First-principles data

With r2SCAN, we obtain for potassium iodate (Pmn2<sub>1</sub>) a volume of 17.6 A^3/atom. Experimentally, KIO3 (P1) has a volume of 17.76 Å³/atom (diffraction).
With r2SCAN, we obtain for CrRh<sub>2</sub>(0 1 0) (Cmcm) (slab thickness = 13.7 Å) an E<sub>vac</sub> − E<sub>F</sub> of 4.97 eV.
With r2SCAN, we obtain for Mg<sub>4</sub>NiCu(1 0 1) (P4/mcc) (slab thickness = 4.0 Å) a specific surface energy of 1.06 J/m².
Calculations on KCuS(0 0 1) (Pnma) (slab thickness = 9.3 Å) with r2SCAN yield a specific surface energy of 0.40 J/m².
With LDA, we obtain for Ta<sub>2</sub>PtPd<sub>4</sub>(0 0 1) (C2/m) (slab thickness = 12.6 Å) a density of states within about 0.2 eV of the Fermi energy of 0.568 states/eV per atom.
With HSE06, we obtain for CuAlSeTe (Cc) a calculated largest spacing between adjacent energy levels near the Fermi level of 2.168 eV and a calculated HOMO-LUMO gap of 2.168 eV.
With PET-OMat-S (machine-learned potential), we obtain for La<sub>6</sub>HfSc<sub>2</sub> (Immm) a bulk modulus K of 31 GPa.
With PBEsol, we obtain for Pb substituting for In in MnRh2In (P4/mmm) (under -1% of biaxial strain in the (001) plane, 1 in 8) a lattice constant a of 3.059 Å, a lattice constant c of 6.304 Å, a doped-site bond distance d<sub>avg</sub>, averaged over the 14 nearest neighbours of 2.909 Å and a relative change in mean atomic volume of 0.532 %.
With MS2, we obtain for a free-standing 2D crystal of SnPtSe<sub>4</sub> (C2/m) (layer count 1) an electron affinity (EA) of 4.61 eV.
Calculations on MgAu<sub>2</sub>AgAl<sub>2</sub>(10-10) (P-3m1) (slab thickness = 15.5 Å) with N12 yield an E<sub>vac</sub> − E<sub>F</sub> of 4.37 eV.
With r2SCAN, we obtain for Hf<sub>Ru</sub><sup>0</sup> (next to 6 Hf, 6 Ru and 2 Ta) in Hf<sub>5</sub>TaRu<sub>6</sub> (Immm) (24-atom supercell, referenced to the pure elements) an E<sub>f</sub> of 2.62 eV.
With PBEsol, we obtain for the (100) surface of ZrCu2Si2 (I4/mmm) (5.6 Å film) (remark: doubtful) a density of states within about 0.2 eV of the Fermi energy of 0.392 states/eV per atom.
With HSEsol, we obtain for boron monoselenide (P-3m1) an electron band mass of 0.34 m₀.
Calculations on wurtzite GaP (P63mc) with r2SCAN yield a calculated largest spacing between adjacent energy levels near the Fermi level of 1.743 eV and a calculated HOMO-LUMO gap of 1.743 eV. As measured, GaP (P63mc) has a band gap of 2.19 eV (nanostructure, film, 10 K, photoluminescence excitation).
Calculations on Pt<sub>8</sub>Ni(1 0 0) (I4/mmm) (slab thickness = 16.5 Å) with HSE06 yield a magnetization M of 0.47 Bohr magnetons per atom.
With MACE-MPA-0 (machine-learned potential), we obtain for Mg2SiGeO6 (C2/m) a volume of 8.9 A^3/atom.
Calculations on europium(II) hydride(0 0 1) (Pnma) (slab thickness = 3.5 Å) with r2SCAN yield an IP of 2.37 eV.
With r2SCAN, we obtain for Ba<sub>4</sub>MgAgSn<sub>4</sub> (Cm) a volume of 34.9 A^3/atom.
Calculations on Zn2Pt16Si9 (Cm) (middle pair) with HSE06 (remark: doubtful: it includes the strain energy of another functional's geometry) yield an energy of the pair relative to the two isolated defects of 0.476 eV.
Calculations on Hf<sub>2</sub>CN<sub>4</sub> (P-3m1) with PBEsol yield a calculated VBM–CBM gap of 2.45 eV.
With r2SCAN, we obtain for LiZr2N3 (P-3m1) (remark: doubtful) a directional harmonic mean hole mass ⟨1/m<sub>h</sub>*⟩⁻¹ of 0.807 m₀.
Calculations on the (010) surface of KAuSe (Cmcm) (8.1 Å film) with WC yield an electron affinity (EA) of 2.35 eV.
Calculations on V<sub>3</sub>Co<sub>7</sub>(1 0 0) (C2/m) (slab thickness = 6.2 Å) with r2SCAN (remark: doubtful) yield a density of states within about 0.2 eV of the Fermi energy of 0.630 states/eV per atom, a DOS spin polarization near E<sub>F</sub> of -74.85 % and a maximum atom-resolved spin moment of 1.961 μ_B.
With mBEEF, we obtain for vanadium replacing tungsten in WMoSe<sub>2</sub>Te<sub>2</sub> (P-3m1) (1 out of 6) (remark: doubtful: it includes the strain energy of another functional's geometry) an energy of substitution of -0.51 eV.
Calculations on a (110) surface slab of CoPtCuAl<sub>5</sub> (roughly 8 Å in thickness, outermost Al sites occupied by In) with PBEsol yield an E<sub>vac</sub> − E<sub>F</sub> of 4.31 eV.
Calculations on a neutral Ti vacancy in WTiO4 (P21) (24-atom cell) with HSE06 yield a calculated largest spacing between adjacent energy levels near the Fermi level of 2.780 eV and a calculated HOMO-LUMO gap of 0.000 eV.
Calculations on Pt<sub>Sn</sub> in strontium orthostannate (P4<sub>2</sub>/ncm) (1 out of 4) with HSE06 yield an energy of substitution of 3.54 eV.
Calculations on TiCoNiZn (I-4m2) with r2SCAN+rVV10 yield a calculated VBM–CBM gap of 0.00 eV.
With PBEsol, we obtain for a sheet of Mo2SSe2Te a calculated largest spacing between adjacent energy levels near the Fermi level of 1.398 eV and a calculated HOMO-LUMO gap of 1.398 eV.
Calculations on Mo<sub>2</sub>VSe<sub>5</sub>Te (Cm) with rev-vdW-DF2 yield a ΔH<sub>f</sub> of -0.61 eV atom⁻¹.
With HISS, we obtain for Ti<sub>3</sub>Nb<sub>2</sub>Ru<sub>5</sub>(1 0 1) (P4/mmm) (slab thickness = 9.0 Å) (remark: doubtful: it includes the strain energy of another functional's geometry) a specific surface energy of 3.19 J/m².
Calculations on InAl<sub>4</sub>As<sub>3</sub>Sb<sub>2</sub>(0 1 0) (Cm) (slab thickness = 6.3 Å) with HSE12 yield an IP of 5.70 eV.